- CdZnI4 (I41cd): r2SCAN with spin-orbit coupling band gap with spin-orbit coupling in r2SCAN 2.66 eV
- In₃As₂P (P3m1): r2SCAN with spin-orbit coupling band gap with spin-orbit coupling in r2SCAN 0.30 eV [lab value: In3As2P (alloy, F-43m): band gap = 0.7 eV (0 K, transmission edge and photoluminescence)]
- BeTe (F4̄3m): r2SCAN with spin-orbit coupling band gap with spin-orbit coupling in r2SCAN 2.09 eV [lab value: band gap = 2.8 eV (zinc blende, 300 K, indirect, optical reflection)]